First-principles data

- monoclinic Hf₁₆Ta₄TlC₁₆Sb₈ in No. 12: r²SCAN+rVV10 shear modulus 43 GPa, Young's modulus (Y) 108 GPa
- cubic PtGeAs in No. 198: r²SCAN volume per atom 18.4 Å^3/atom
- orthorhombic FeCu in No. 67: r²SCAN ρ 8.45 g/cm^3, ΔE vs. competing phases 65 meV per atom, cohesive energy 4.21 eV per atom, density of states at the Fermi energy 0.47 per eV per atom
- rhombohedral GaAlO₃ in No. 161: HSE calculated band gap 5.88 eV [measured: GaAlO3 (alloy, R-3c): band gap 6.45 eV (film, XPS energy-loss onset)]
- cubic Ni₂In₂O₇ in No. 227: HSE calculated band gap 2.35 eV
- monoclinic HfMoO₄ in No. 14: r²SCAN total magnetic moment per atom 0.00 Bohr magnetons per atom
- MAX-phase Zr₂GaC(101̄1) surface: r²SCAN surface energy γ 1.94 J m-2
- orthorhombic Ir₂Ga₂Ge in No. 60: r²SCAN calculated band gap 0.00 eV
- orthorhombic Hf₃Si₄AsTe in No. 38: r²SCAN incompressibility 66 GPa
- cubic Na₃FeCrV₃O₁₂ in No. 206: r²SCAN ρ 3.73 g/cm^3, ΔE vs. competing phases 1 meV per atom, cohesive energy 5.39 eV per atom
- triclinic CrPa₂O₈ in No. 2: r²SCAN energy required to liberate one O₂ molecule 0.02 eV per molecule, first-step weight loss due to O₂ release 1.5 %
- monoclinic ZnNi₁₂O₆(OH)₁₀F₄ in No. 12: r²SCAN+U total magnetic moment per atom 0.00 Bohr magnetons per atom
- monoclinic SrCa₃Mn₈O₁₆ in No. 6: r²SCAN+U total magnetic moment per atom 0.00 Bohr magnetons per atom
- rhombohedral Cu₃WSbSe₃ in No. 160: HSE calculated band gap 1.27 eV
- orthorhombic CuAu₂Hg₂ in No. 65: r²SCAN formation enthalpy 0.02 eV per atom
- rhombohedral Pt₃Au₂ in No. 166, boron interstitial (Bᵢ): r²SCAN binding energy of an extra boron atom to the host lattice 1.03 eV, relaxation volume Ω_rel of an interstitial boron atom 9.3 Å3, change in the cell's net magnetic moment due to a single boron interstitial 0.00 Bohr magnetons
- Zr2Mo3C5 in P63/mmc: r²SCAN total magnetic moment per atom 0.00 Bohr magnetons per atom
- 3R-YCuO₂: r²SCAN abs(E_c↑ − E_c↓) 0.00 eV, vertical energy gap from the conduction band edge to the next band up 1.75 eV, minimum energy spacing between the highest and second-highest valence bands near the band edge 0.19 eV, smallest principal effective mass of holes 2.34 m_e, largest principal effective mass of holes 12.14 m_e, splitting between the spin-up and spin-down valence band maxima 0.00 eV
- monoclinic MgZnAs₂ in No. 14: r²SCAN+rVV10 shear modulus 33 GPa, Young's modulus (Y) 84 GPa
- La2NiBi in Pnma: r²SCAN+rVV10 total magnetic moment per atom 0.00 Bohr magnetons per atom
- trigonal RePd₂(0001) surface in No. 164: r²SCAN+rVV10 surface energy γ 1.83 J m-2
- tetragonal MgAs₂O₆ in No. 136, ion: Cu, by: interstitial, directions: 1: HSE06 (on a learned potential's structures, which DFT didn't relax again where its forces were small, with any size correction from that potential's own relaxations, and in HSE06's lattice) (remark: here with no correction for the supercell's size) HSE06-calculated migration energy E_m of Cu_i along the easiest route 0.89 eV
- monoclinic PbBi₄Si₅O₁₈ in No. 6: r²SCAN electronic dielectric permittivity ε_el (r2SCAN meta-GGA) 3.65
- monoclinic Hf₂HgBBi₂ in No. 12: GGA-PBEsol total magnetic moment per atom 0.00 Bohr magnetons per atom
- cubic Ga₁₇As₁₅(110) surface in No. 217: r²SCAN+rVV10 surface energy γ 0.79 J m-2
- tetragonal HgZn₄BeTe₆ in No. 113: r²SCAN+rVV10 ρ 6.12 g/cm^3, ΔE vs. competing phases 7 meV per atom, cohesive energy 2.65 eV per atom
- triclinic La₈LuSc₇SbAsSe₁₂S₈Br₂(011̄) surface in No. 1: r²SCAN surface energy γ 0.66 J m-2
- ZnFe2(SeO4)4 in P-1: r²SCAN+U incompressibility 32 GPa
- CaGe in Cmcm: r²SCAN formation enthalpy -0.76 eV per atom
- monoclinic Bi₈Al₂CrSi₉O₃₆(010) surface in No. 6, slab: large: the study of adsorption in HSE06 (starting from r²SCAN's structures) (remark: on one of two sides that nearly tie) adsorption energy E_ads of OH calculated with the HSE06 hybrid functional 2.61 eV
- monoclinic K₂Cr₄O₁₃(101) surface in No. 14, non-spin-polarized: r²SCAN surface energy γ 0.14 J m-2
- monoclinic Pt₃Ag₂Au₄ in No. 12: r²SCAN+rVV10 shear modulus 47 GPa, Young's modulus (Y) 131 GPa